Computed values

DD-RSH-CAM with spin-orbit coupling gives NaGeB3 [Pm, monoclinic] a calculated bandgap difference (lowest direct − fundamental, DD-RSH-CAM) of 0.00 eV. r2SCAN gives rhombohedral CrCl3 [R-3] (remark: the magnetic order is undecided) a largest atom-resolved magnetic moment of 2.71 Bohr magnetons, a magnetic polarization J of 0.37 T and a magnetic energy difference ΔE = E_other − EFM (lowest-energy other order) of 0.0 meV per magnetic atom. As measured, it has an ordered moment of 2.86 μB (single crystal, for Cr, 5.5 K, single-crystal neutron diffraction) and a saturation magnetisation of 0.39 T (BiI3 type). r2SCAN gives Gd2MgAl2 [P4/mbm, tetragonal] an average volume per atom of 25.1 Å³ per atom. HSE06 gives Ba4Lu2Ti2O11 [Fmm2, orthorhombic] a ΔHf of -3.22 eV per atom. r²SCAN+rVV10 predicts that Na4CrSe2Br3 [R-3m, rhombohedral] has a crystallographic density Dx of 3.92 g/cm³, an energy above the convex hull of competing phases of 30 meV per atom and a cohesive energy of 3.30 eV per atom. r2SCAN gives URu2Rh [P4/mmm, tetragonal] a crystallographic density Dx of 14.40 g/cm³, an energy above the convex hull of competing phases of -18 meV per atom, a cohesive energy of 6.34 eV per atom and a DOS(EF) of 0.69 per eV per atom. r²SCAN+rVV10 gives MnNi2P2 [P21/m, monoclinic] a net spin moment of 0.00 μB per atom. PBE predicts that Li2ScNiAl2 [Cmcm, orthorhombic] has a ΔHf of -0.32 eV per atom. HSE06 gives SrSnN2 [R-3m, rhombohedral] a calculated band gap of 2.24 eV. PBE predicts that SmTe [Fm-3m, cubic] has a ΔHf of -1.38 eV per atom. r²SCAN+U predicts that KNiPO4 [Pna21] has a crystallographic density Dx of 3.26 g/cm³ and an energy above the convex hull of competing phases of 28 meV per atom. r²SCAN+rVV10 gives LiBa2InS4 [Ama2, orthorhombic] a ΔHf of -1.73 eV per atom. PBE predicts that Cs4PdSn4 [P42/nmc, tetragonal] has a net spin moment of 0.00 μB per atom. r²SCAN+U gives Ni2MnF6 [P-421m, tetragonal] a maximum altermagnetic spin splitting of 0.21 eV, an average altermagnetic (AM) splitting of opposite-spin bands of 0.056 eV and an energy of the lowest non-altermagnetic order relative to the lowest altermagnetic order of 0.9 meV per magnetic atom. HSE06 gives CaSO4 [I41/amd] a net spin moment of 0.00 μB per atom. r²SCAN+rVV10 predicts that Cs2GdGaSe4 [Fddd, orthorhombic] has a crystallographic density Dx of 3.10 g/cm³, an energy above the convex hull of competing phases of 256 meV per atom and a cohesive energy of 3.79 eV per atom. r²SCAN+rVV10 predicts that Hf2BrCl5 [Amm2, orthorhombic] (spin polarisation off) has a crystallographic density Dx of 4.79 g/cm³ and a cohesive energy of 4.61 eV per atom. r2SCAN gives TiTaSi4 [P6222, hexagonal] an average volume per atom of 14.2 Å³ per atom. PBE gives ZrWZn [P-4m2, tetragonal] a calculated band gap of 0.00 eV. r²SCAN+U gives K2Fe(SO4)F2 [P-1] (remark: the magnetic order is undecided) a net spin moment of 0.40 μB per atom. r²SCAN+rVV10 gives Rb2SrSnTe4 [I-42m] a ΔHf of -1.12 eV per atom. r²SCAN+rVV10 gives YAgSe2 [P212121, orthorhombic] a crystallographic density Dx of 6.02 g/cm³, an energy above the convex hull of competing phases of 13 meV per atom and a cohesive energy of 4.65 eV per atom. In the lab, YAgSe2 (P212121) shows a density of 5.79 g/cm³ (orthorhombic, AgErSe2 type, X-ray density). r²SCAN+rVV10 gives FeOF [Pmmn, orthorhombic] an average volume per atom of 10.9 Å³ per atom. HSE06 predicts that Cs2Mg3S4 [C222] has a calculated minimum vertical gap between the valence and conduction bands of 4.32 eV, a crystallographic density Dx of 3.04 g/cm³ and an energy above the convex hull of competing phases of 44 meV per atom.